AlHSiO4 (P2/m) by PBE => volume per atom 7.5 A^3/atom
CsAu3S2 (P-3m1) by r2SCAN+rVV10 => volume per atom 27.8 A^3/atom [experiment: volume 28.11 Å³/atom (diffraction)]
ScAlO3 (R-3c) by PBE => volume per atom 9.7 A^3/atom [experiment: ScAlO3 (Pnma): volume 9.30 Å³/atom (293 K, diffraction)]
LiTlF4 (P3) by r²SCAN => volume per atom 11.0 A^3/atom